Simulation summary

formula	space group	case	method	volume [Å³/atom]	experiment
ordered Hf0.5Zr0.5Ag5	I4/mmm	-	r2SCAN meta-GGA	18.1	-
MoPd4	R-3m	-0.75% biaxial strain in the (0001) plane	DFT (PBEsol)	14.5	-
Ta5Re	P4/mmm	-	MS-PBEl	17.1	-
ordered AlP0.4As0.6	I-4m2	at 6 GPa	r2SCAN meta-GGA	20.6	-
AlB2-type MoB2	-	-	HSE06 hybrid DFT	8.6	volume = 8.14 Å³/atom (diffraction)
stannite Cu2MnSnSe4	-	-1% biaxial strain in the (001) plane	CHGNet 0.3.0 (machine-learned potential)	24.1	-
TaTiN2	P31m	-	HSE06 hybrid DFT	10.8	-
RbK4CuO2Te	P4/mmm	-	MACE-MPA-0 (machine-learned potential)	30.4	-
Sb8Te5S7	Pm	-	rVV10	30.2	-
In5P2As3	I-4m2	-	HSE06 hybrid DFT	27.3	-
AgAlTe2	I-42d	-	DFT-LDA	28.8	volume = 29.31 Å³/atom (diffraction)
BaMgAg2V2O8	P-3	+1.5% uniaxial strain along [1-100]	DFT (PBEsol)	13.4	-